Calculations on ZrSn3S8 [R-3m] with PET-OMat-S+D3(BJ) (machine-learned potential) yield a single-crystal elastic constant C44 of 19.79 GPa, a Voigt-Reuss-Hill Poisson ratio ν_VRH of 0.257, an isotropic aggregate VP of 4.181 km s⁻¹, a shear sound speed (polycrystalline) of 2.391 km s⁻¹ and a Debye temperature from elastic constants of 278.1 K.

With PET-OMat-S (machine-learned potential), we obtain for RuMo [Pm-3m] a V/N of 15 Å3/atom.

With DFT-r2SCAN, we obtain for PtSTe [P-6m2] a total DOS at the Fermi energy of 0.577 states/eV per atom.

With HSE06@PBE, we obtain for K2CdF2Cl2 [P4/mmm] a calculated Eg^dir of 5.521 eV.

Calculations on TaNbN2 [P-6m2] with RPBE yield a D(E) averaged from about 0.2 eV below to about 0.2 eV above EF of 0.193 states/eV per atom and a mean Fermi speed of 4.270 10⁵ m/s.

Calculations on Mg3Bi [Pm-3m] with PET-OMAD-S (machine-learned potential) yield a V/N of 24 Å3/atom.

With PBE0@PBE, we obtain for Ge8SSe7 [Pm] a calculated Eg^dir of 1.837 eV.

With DFT-PBE, we obtain for NbMoV2O8 [Pmmm] (under biaxial strain of +1.6% in the (001) plane) a net magnetic moment μ of 0.3 μB/atom.

Calculations on Tl4AgInH8 [Cmmm] with DFT (LDA) yield a V/N of 16 Å3/atom.

With DFT-HSE06, we obtain for Mg3CdF8 [C2/m] a calculated electronic band gap of 7.5 eV.

With PBE+D3(BJ), we obtain for AlB3P4 [C2/m] an average P-site bond length (first coordination sphere) of 1.869 Å.

Calculations on NaLi2Sc3N3Cl3 [Cm] (under biaxial strain of +1.2% in the (010) plane) with DFT-PBEsol (remark: doubtful) yield a conduction-band effective mass of 0.90 mₑ.

With PET-OMat-S (machine-learned potential), we obtain for LiAu2 [P-3m1] a single-crystal elastic constant C44 of 14.07 GPa, a Voigt-Reuss-Hill Poisson ratio ν_VRH of 0.409, an isotropic aggregate VP of 2.884 km s⁻¹, a shear sound speed (polycrystalline) of 1.134 km s⁻¹ and a Debye temperature from elastic constants of 150.3 K.

With PET-OMat-S (machine-learned potential), we obtain for MnRhSb6 [C2/m] a V/N of 26 Å3/atom.

With DFT-PBEsol, we obtain for Ga4P3As [Amm2] (ε_[100] = +2.25%, uniaxial) (remark: doubtful) an average high-frequency dielectric constant of 11.45 and an isotropically averaged refractive index n(λ → ∞) of 3.384.

With DFT (LDA), we obtain for Ga3Al3N2P4 [Cm] (under biaxial strain of +0.8% in the (010) plane) an E_strain of 1.395 meV per atom and a direction-averaged in-plane stress σip (positive for tension) of 1.768 GPa.

With DFT-PBEsol, we obtain for NaSbS2 (sodium antimony disulfide) [R-3m] a bulk modulus B0 of 47 GPa.

Calculations on Li2GaAl3 [Pmmm] with PET-OMat-S (machine-learned potential) (remark: without LO-TO splitting) yield a highest Γ-point phonon frequency of 510 cm^-1.

Calculations on Mn3Rh2O8 [Cmce] with PBE+U yield a V/N of 12 Å3/atom.

Calculations on a sheet of AuHO2 (+0.75% uniaxial strain along a shortest lattice vector) with DFT-r2SCAN (remark: doubtful) yield an EA of 5.1 eV.

With MACE-MPA-0 (machine-learned potential), we obtain for FeNiBi2 [Cmmm] (ε_[100] = -2.4%, uniaxial) an E_strain of 2.771 meV per atom and an axial stress under uniaxial loading (tensile positive) of -1.888 GPa.

With LDA (VWN)+SOC, we obtain for 1T-tin disulfide (-2.4% (0001) biaxial strain, out-of-plane dimension fixed) a calculated Eg^dir of 1.713 eV. Experimentally, unstrained SnS2 (CdI2 type, P-3m1) has a smallest direct gap of 2.88 eV (single crystal, forbidden direct transitions, optical absorption).

Calculations on InGaO3 [R-3] (ε_[1-100] = -2.4%, uniaxial) with DFT-PBEsol (remark: doubtful) yield a hole eff. mass (directional harmonic avg.) of 1.418 mₑ.

With DFT (LDA), we obtain for Si (silicon) a V/N of 20 Å3/atom. When Si (Fd-3m) is measured, the volume is 20.02 Å³/atom (300 K, diffraction).